First-principles data

Task: estimate the PBEsol+DMFT result for Ti6MgS2 (P-62m).
Answer: largest lasting moment of a d shell in the paramagnet 0.150 μB, largest instantaneous moment of a d shell 1.707 μB and mass enhancement of the quasiparticles 1.223

Task: estimate the r²SCAN result for HgS (P3m1).
Answer: volume 26 Å³ per atom
Experiment gives HgS (F-43m) a volume of 25.05 Å³/atom (diffraction).

Task: estimate the r²SCAN result for Bi2TeO6 (Cmce).
Answer: lattice constant a 5.383 Å, lattice constant b 16.65 Å, lattice constant c 5.387 Å, density 8.827 g/cm³ and mean distance to the nearest neighbour 2.058 Å

Task: estimate the HSE06+D3(BJ) result for CrCa2O3Br (P4/nmm) (remark: not the ground state).
Answer: calculated band gap 3.7 eV

Q: What does MACE-MPA-0 (machine-learned potential) give for Ta5Nb5Mn2 (Pmmm)?
A: The volume is 17 Å³ per atom.

Q: What does r²SCAN give for ordered Mg0.5Hg0.25Cd0.25Se (P3)?
A: The calculated band gap is 1.2 eV.

Task: estimate the HSE06 result for YZrTiNi9 (R3m) (+1% biaxial strain in the (0001) plane).
Answer: density of states within about 0.4 eV of the Fermi level 0.641 states/eV per atom, energy relative to the unstrained cell 2.489 meV/atom and mean in-plane stress, positive in tension 2.994 GPa

Task: estimate the PBEsol result for ordered Ga0.75Al0.25P0.5As0.5 (Fmm2).
Answer: volume 21 Å³ per atom